Calculated properties

Hf5ZrS3 (R3)
functional: HSE06
calculated band gap: 0.00 eV

CTe2 (Ibam), started as C2/c
functional: r2SCAN0
calculated band gap: 1.49 eV

PrMo2Si2C (P4/mmm)
functional: WC
remark: 4f levels left out
calculated band gap: 0.00 eV

SiI3At (Pmn2_1), at 2 GPa
functional: r2SCAN+D3(BJ)
calculated band gap: 1.93 eV

Rh4LiGaGe2 (P4/mmm)
functional: SCAN
calculated band gap: 0.00 eV

hexaiodobenzene (C6I6)
functional: optB88-vdW
calculated band gap: 1.15 eV

ilmenite-type ZnSnO3 (R-3), -3% uniaxial strain along [0001]
functional: HSE06
calculated band gap: 3.37 eV
experimental value: unstrained ZnSnO3 (R-3): optical gap 3.7 eV (at an unstated temperature, by optical absorption)

Cu3Sn (P63/mmc)
functional: OFR2
calculated band gap: 0.00 eV
experimental value: Cu3Sn (phase not stated): band gap 0 eV (a metal, no gap)

Pt3TeS3Se2 (P3m1), -3% biaxial strain in the (0001) plane
functional: LDA
calculated band gap: 0.00 eV

C8H8OS2 (P-1), +1.5% biaxial strain in the (001) plane
functional: GW (G0W0 from r2SCAN)
calculated band gap: 4.02 eV

MoRh2Pt (Pmm2), +0.75% uniaxial strain along [010]
functional: TPSS
calculated band gap: 0.00 eV

Zn3CdGa2N2O4 (P1), -1.5% uniaxial strain along [100]
functional: HSE06
calculated band gap: 2.21 eV

SnSi4O9 (C2)
functional: evGW0@r2SCAN
calculated band gap: 5.61 eV

C2H5N3S3 (Cc)
functional: r2SCAN+rVV10
calculated band gap: 1.81 eV

Ga4B3N7 (R3m)
functional: HSEsol
calculated band gap: 4.02 eV

C6H4N2Se (P21/c), at 1.5 GPa
functional: HSE06+D3(BJ)
calculated band gap: 4.20 eV

BeHg2ZnTe4 (P-4m2)
functional: PBEsol
calculated band gap: 0.40 eV

Pd5Ag (C2/m), -1% biaxial strain in the (001) plane
functional: HISS
calculated band gap: 0.00 eV

Nb3Mn5Co3Zn (P3m1)
functional: HSE06
calculated band gap: 0.00 eV

HfZr3Pb2As2 (P-3m1), P-3m1 order with 0% unlike pairs
functional: HSE06
calculated band gap: 0.00 eV

KLa2NbO6 (R3)
functional: PBEsol
calculated band gap: 3.80 eV

VAu2 (Cmcm), -4.5% uniaxial strain along [100], other dimensions held
functional: PBEsol+DMFT
calculated band gap: 0.00 eV

ordered GaSe0.25S0.75 (Pm)
functional: HSE06+D3
calculated band gap: 2.43 eV

La7YO12 (Pm), -1.6% biaxial strain in the (001) plane
functional: PBEsol
calculated band gap: 2.13 eV